First-principles data

monoclinic V₂CoRuGeAs (No. 11)
functional: r2SCAN
cell volume per atom: 13.7 Å3/atom

orthorhombic scandium monosilicide (No. 63)
functional: r2SCAN
cell volume per atom: 19.5 Å3/atom

RhZn (Pm-3m), no spin
functional: r2SCAN
cell volume per atom: 13.3 Å3/atom

triclinic AlBSF₄ (No. 2)
functional: r²SCAN+rVV10
cell volume per atom: 13.7 Å3/atom

orthorhombic Co₂Rh₃Ge₃ (No. 55)
functional: r2SCAN
cell volume per atom: 13.4 Å3/atom

orthorhombic cuprous ferrite (No. 33)
functional: r²SCAN+U
cell volume per atom: 11.9 Å3/atom
measured: CuFeO2 (R-3m): volume = 11.41 Å³/atom (diffraction)

PtV2Te3 (P3m1)
functional: r²SCAN+rVV10
cell volume per atom: 22.5 Å3/atom

NiSnSb2S6 (P21)
functional: r²SCAN+rVV10
cell volume per atom: 21.5 Å3/atom

orthorhombic LiMg₂Fe₃O₄(BO₃)₂ (No. 55)
functional: r²SCAN+U
cell volume per atom: 9.5 Å3/atom

tetragonal GaSn₂Sb (No. 121)
functional: r²SCAN+rVV10
cell volume per atom: 31.6 Å3/atom

orthorhombic zinc silicate (No. 62)
functional: r2SCAN
cell volume per atom: 10.5 Å3/atom
measured: Zn2SiO4 (R-3): volume = 12.52 Å³/atom (diffraction)

tetragonal LaW₂N₃ (No. 119)
functional: r2SCAN
cell volume per atom: 14.5 Å3/atom

CaMoO3 (Pnma)
functional: vdW-DF3-opt2
cell volume per atom: 11.7 Å3/atom
measured: volume = 11.84 Å³/atom (diffraction)

triclinic BiPtO₄ (No. 2)
functional: r²SCAN+rVV10
cell volume per atom: 12.9 Å3/atom

triclinic TcCCl₇ (No. 2)
functional: r²SCAN+rVV10
cell volume per atom: 23.6 Å3/atom

rhombohedral RhSbS₃ (No. 148)
functional: vdW-DF3-opt2
cell volume per atom: 21.3 Å3/atom